DFT results

According to r²SCAN, La$_2$Ni$_2$I (space group C2) has an enthalpy of formation of -0.79 eV atom⁻¹.
According to HSE06+D3, PbI2 (space group P63/mmc) has an enthalpy of formation of -0.59 eV atom⁻¹. Experiment gives PbI2 (P-3m1) a formation enthalpy of -175 kJ/mol.